We ran DFT (r2SCAN) on AgNiSr4 in Pmc2_1 and found that its width of the clear window above the lowest plasmon is 0.00 eV, its width of the hyperbolic range of photon energy is 0.00 eV, its chroma C* is 4, its lightness L* is 80, its redness a* is 4 and its yellowness b* is 0.00.

We ran r²SCAN+rVV10 on PbY2Br4Cl4 in C2/m (remark: without LO-TO splitting) and found that its top optical phonon is 274 cm-1.

We ran DFT (r2SCAN) on TlHf2C MAX phase and found that its energy of formation is -0.72 eV/atom.

When CaNaSbTe3 in Imm2 is calculated with G0W0 from r²SCAN, the least direct gap by G0W0 from r2SCAN is 0.47 eV and the excess of the least direct gap over the band gap by G0W0 from r2SCAN is 0.06 eV.

We ran DFT (r2SCAN) on YCsO2 in P6_3mc and found that its volume is 18.6 Å³/atom.

We ran r²SCAN+U on Nd2CoGaO6 in R-3 (no spin) and found that its volume is 11.1 Å³/atom.

When CsHBr2 in Pnma is calculated with hybrid DFT (HSE06), the computed least direct gap is 5.83 eV.

We ran DFT (PBEsol) on ZnHf4P in I422 and found that its rise of the phonon-limited resistivity with temperature at 300 K is 0.36 % per K.

We ran DFT (r2SCAN) on Zr3CdC in Pm-3m and found that its volume is 19.0 Å³/atom.

When Hg3S2F2 in I213 is calculated with r²SCAN+rVV10, the density is 8.83 g/cm³, the energy above competing phases is -62 meV/atom and the cohesive energy is 2.37 eV/atom. When it is measured, the density is 8.68 g/cm³ (cubic, calculated from lattice parameter, X-ray density).

When Sc2AlSi2 in Immm (wavelength: 633, thickness: 10) is calculated with DFT (PBEsol), the chroma C* is 2, the share of sunlight that a flat surface absorbs is 46 %, the transmittance of daylight through a film 10 nm thick is 23 %, the width of the hyperbolic range of photon energy is 0.00 eV, the contrast of the reflectance between polarisations at 633 nm is 7 points and the mean absorption of a small sphere in water from 400 to 700 nm is 12.9 μm² per μm³.

We ran isotropic Eliashberg theory in PBEsol on Ir7Tc in Fm-3m and found that its superconducting temperature by isotropic Eliashberg theory is 0.8 K.

When PtGe in P213 is calculated with the learned potential PET-MAD, at its own relaxed structure and not DFT's, the volume in a learned potential, at its own relaxed structure is 18.94 Å³ per atom, the formation energy in a learned potential, at its own relaxed structures is -0.246 eV per atom and the energy above rivals in a learned potential, at its own relaxed structures is 216 meV per atom. Experiment gives PtGe (Pnma) a volume of 16.08 Å³/atom (diffraction). Experiment gives PtGe (Pnma) a formation enthalpy of -90.79 kJ/mol (direct synthesis calorimetry).

We ran r²SCAN+rVV10 with independent particles and HSE06's gap, at 589 nm on ordered Hg0.25Cd0.75Se in C2/m (gap: HSE06, wavelength: 589, thickness: 500) and found that its refractive index at 589 nm, if that lies below the direct gap is 3.22 and its birefringence at 589 nm, if that lies below the direct gap is 1.020.

When Ca3SnS4 in R3m is calculated with r²SCAN+rVV10, the mean electron mass is 0.27 m_e.

When RbSb2F7 in P2_1/m is calculated with DFT (r2SCAN), the volume is 18.9 Å³/atom. When RbSb2F7 (P21/c) is measured, the volume is 18.00 Å³/atom (diffraction).